Calculated properties

With MACE-MPA-0 (machine-learned potential), we obtain for B3AlPSb3 in R3m a cell volume per atom of 19 Å3/atom.
With HSE12s, we obtain for AlB2-type B2Sc (under biaxial strain of +1.6% in the (0001) plane) a cell volume per atom of 10 Å3/atom. Experimentally, unstrained B2Sc (P6/mmm) has a volume of 10.08 Å³/atom (diffraction).
Calculations on F5KRbSc in Pmmm with DFT (r2SCAN) yield an enthalpy of formation of -3.6 eV atom⁻¹.
Calculations on In2Al4P3Sb3 in P3m1 (-2% biaxial strain in the (11-20) plane) with DFT (r2SCAN) yield a strain energy of 8.566 meV per atom and a mean in-plane stress σ∥ (positive = tensile) of -2.584 GPa.
With PET-OMAD-S (machine-learned potential), we obtain for GaAl2P2N in Imm2 an enthalpy of formation of -0.5 eV atom⁻¹.
Calculations on wurtzite SiGe in P63mc with GFN1-xTB (tight binding) yield a cell volume per atom of 23 Å3/atom.
Calculations on Rh3Ag2Sb in P-3m1 (-2.4% biaxial strain in the (0001) plane) with DFT (PBEsol) yield a density of electronic states g(E) within roughly 0.2 eV on either side of the Fermi level of 0.833 states/eV per atom, a strain energy of 21.37 meV per atom and a mean in-plane stress σ∥ (positive = tensile) of -9.478 GPa.
Calculations on BIn4P5 in I-4m2 with DFT (r2SCAN) yield a cell volume per atom of 23 Å3/atom.
With PET-OMat-S (machine-learned potential), we obtain for Co3TaZn2 in P4/mmm (remark: without LO-TO splitting) a maximum zone-center phonon frequency (no LO-TO splitting) of 240 cm⁻¹.
With DFT (PBEsol), we obtain for Al2BiSbO8 in Cmmm a transverse sound velocity vt of the polycrystalline aggregate of 4.027 km s⁻¹ and a ΘD (elastic) of 604.5 K.
Calculations on Ba2Br7Ca2I in Cm (in the unit cell of Sr2Ca2IBr7) with rVV10 yield a lowest zone-centre optic mode frequency (negative when imaginary) of 16.16 cm⁻¹.
Calculations on Al5As2Sb3 in Cm (under biaxial strain of +0.75% in the (001) plane) with hybrid DFT (HSE06) yield a theoretical E_gap of 1.7 eV.
Calculations on GaNY3 in Pm-3m with DFT (PBEsol) yield an enthalpy of formation of -1.1 eV atom⁻¹.
With r²SCANh, we obtain for BeGeNa2S2Se2 in C2 a theoretical E_gap of 3.5 eV.
With hybrid DFT (HSE06), we obtain for Ir4Cd4AlB in C2/m a cell volume per atom of 16 Å3/atom.
With DFT (r2SCAN), we obtain for SiTi in P4/mmm (in the unit cell of TiAl) an average nearest-neighbor distance of 2.815 Å and a mean bond length between the Si site and its 12 nearest neighbours of 2.832 Å.
With DFT (PBEsol), we obtain for Cl4InK2Tl in P2/m a theoretical Eg (direct) of 2.933 eV.
Calculations on AgPdZn in I4mm with DFT (PBEsol) yield a density of electronic states g(E) within roughly 0.2 eV on either side of the Fermi level of 0.269 states/eV per atom, a mean Fermi speed of 9.328 10⁵ m/s, a Voigt–Reuss–Hill shear modulus of 36.60 GPa, a Young's modulus E in the Hill approximation of 101.0 GPa, a C11 of 187.9 GPa and a C12 of 102.1 GPa.
With hybrid DFT (HSE06), we obtain for C2Cs2Pd in P-3m1 a theoretical E_gap of 2.6 eV.
With DFT (PBEsol), we obtain for La2O6ScY in R3 a static k value of 22.
Calculations on In4Al2AsSb5 in P3m1 (+2% biaxial strain in the (0001) plane, other dimensions held) with DFT (PBEsol) (remark: without LO-TO splitting) yield a maximum zone-center phonon frequency (no LO-TO splitting) of 301 cm⁻¹.
With PET-MAD-S 1.6 (machine-learned potential), we obtain for MgZn3SeTe3 in R3m a lowest zone-centre optic mode frequency (negative when imaginary) of 32.56 cm⁻¹.
With optB88-vdW, we obtain for Ge2LaSn2 in P-3m1 (in the unit cell of LaGa2Ge2) a density of electronic states g(E) within roughly 0.2 eV on either side of the Fermi level of 0.596 states/eV per atom.
Calculations on Co3HfZn2 in P4/mmm (in the unit cell of VCo3Zn2) with hybrid DFT (HSE06) yield a theoretical E_gap of 0.0 eV.
Calculations on zircon-type BiO4V (+1.6% [100] uniaxial strain, lateral dimensions fixed) with hybrid DFT (HSE06) yield an average nearest-neighbor distance of 1.819 Å, a shortest V–X distance (X in the first shell) of 1.702 Å and a distance from vanadium to the furthest atom in its first coordination sphere of 1.705 Å.
With DFT (r2SCAN), we obtain for PbMg2HgTe4 in P2/m an enthalpy of formation of -0.6 eV atom⁻¹.
Calculations on Bi2K4Zn in R-3m with SCAN0 yield a theoretical E_gap of 1.6 eV.
Calculations on InN4Sc2Y in P4mm with DFT-LDA yield a theoretical Eg (direct) of 0.268 eV.
With DFT (PBEsol), we obtain for FHgK in P4/nmm an electron effective mass of 0.35 m_0.
Calculations on N4Ti2VZr in R3m with optB88-vdW yield a density of electronic states g(E) within roughly 0.2 eV on either side of the Fermi level of 0.523 states/eV per atom.
Calculations on CdNSc3 in Pm-3m with DFT (r2SCAN) yield a cell volume per atom of 18 Å3/atom.
With DFT (r2SCAN), we obtain for Au2CuFrSe2 in C2/m ([010] axis strained uniaxially by +1%) a theoretical E_gap of 1.5 eV.